First-principles data

Task: estimate the r²SCAN result for Ba2Ag2NiO2Se2 [#139].
Answer: largest atom-resolved magnetic moment 1.55 μB and μ_0M 0.00 T

Task: estimate the r2SCAN+rVV10 result for the (301) surface of HgZnBeTe3 [C2221].
Answer: surface energy σ 0.4 J/m²

Q: What does r2SCAN, against HSE06's band edges give for N on O's site in CsVO2(SO4) [Pbcm]?
A: The defect donor level below the conduction band edge is 1.55 eV, the deepest defect level measured from the nearest band edge is 1.55 eV and the acceptor transition level of the dopant relative to the valence-band maximum is 2.19 eV.

Q: What does r²SCAN give for a (100)-oriented Ni24Pt7AuGe30SiB surface [#1] (nonmagnetic calculation)?
A: The surface energy σ is 1.6 J/m².

Q: What does r2SCAN+rVV10 give for Ba2PtGeBN [#44]?
A: The net magnetization is 0.0 μ_B/atom.

Task: estimate the r²SCAN result for Ti2Ni4Pd5Al [#123].
Answer: volume per atom 13 Å³ per atom

Q: What does HSE06 give for BN (boron nitride) [#216]?
A: The calculated direct gap E_g^dir is 10.61 eV.
Experimentally, BN (hexagonal layered, P63/mmc) has a smallest direct gap of 6.36 eV (film, 300 K, photocurrent excitation spectroscopy).

Q: What does r²SCAN give for NiPtAl2 [#123]?
A: The net magnetization is 0.0 μ_B/atom.

Task: estimate the HSE06 result for Be49C17N10 [#216].
Answer: calculated band-gap energy 2.3 eV

Task: estimate the HSE06 result for Mg6GeTe8 [Imm2].
Answer: calculated band-gap energy 0.1 eV

Task: estimate the r²SCAN result for Zr8O2N [#164].
Answer: density ρ 6.31 g/cm3, ΔE vs. competing phases 94 meV/atom, cohesive energy per atom 6.48 eV per atom and DOS at the Fermi level 0.80 per eV per atom

Task: estimate the r2SCAN+rVV10 result for Ca2Lu2O5 [R-3m].
Answer: incompressibility 123 GPa

Q: What does r²SCAN give for BeSi3As2 [#115]?
A: The net magnetization is 0.0 μ_B/atom.

Q: What does PBEsol give for the (110) surface of YPd2Si [Pnma]?
A: The work function φ is 4.1 eV.

Task: estimate the HSE06 result for BiIn15Mo8O48 [#35].
Answer: volume per atom 12 Å³ per atom

Task: estimate the r2SCAN+rVV10 result for TlScSe2 [#166].
Answer: density ρ 6.58 g/cm3, ΔE vs. competing phases -45 meV/atom and cohesive energy per atom 4.44 eV per atom

Q: What does r²SCAN give for Hf4Mn7Bi4 [P-3m1]?
A: The largest atom-resolved magnetic moment is 3.58 μB, the μ_0M is 0.00 T and the abs((N_↑ − N_↓)/(N_↑ + N_↓)) at E_F is 0.00 %.

Q: What does Boltzmann equation in PET-OMat, on a structure that the potential relaxed and DFT didn't give for Rb6Cu3MnTa2Se4S8 [#70] (temperature: 300)?
A: The average phonon broadening relative to mode frequency at room temperature from the BTE with a machine-learning force field is 6.60 %, the wave-like tunneling fraction of κ_L at room temperature from the Boltzmann transport equation with a machine learning potential is 48.45 %, the 4ph share of the total scattering rate of heat-carrying phonons at room temperature (phonon BTE with an ML potential) is 15.9 % and the phonon mean free path at 50% cumulative lattice thermal conductivity at room temperature (BTE, machine-learning potential) is 6.4 nm.

Q: What does r²SCAN give for AgHg2AuSiSeS4 [#4]?
A: The volume per atom is 24 Å³ per atom.

Task: estimate the r²SCAN result for the (001) surface of AcTa3O9 [Pnma].
Answer: surface energy σ 1.0 J/m²

Task: estimate the PBEsol result for Ho2ScHfB8 [P6/mmm].
Answer: volume per atom 11 Å³ per atom

Q: What does r²SCAN give for Zr30In4BCBi18 [#157] (nonmagnetic calculation)?
A: The density ρ is 9.51 g/cm3, the cohesive energy per atom is 4.85 eV per atom and the DOS at the Fermi level is 0.44 per eV per atom.

Task: estimate the r²SCAN result for a (001)-oriented NbReB2 surface [#38].
Answer: surface energy σ 2.7 J/m²

Task: estimate the r²SCAN result for Y5GaSiS3 [#8].
Answer: density ρ 4.62 g/cm3, ΔE vs. competing phases 39 meV/atom, cohesive energy per atom 5.41 eV per atom and DOS at the Fermi level 0.23 per eV per atom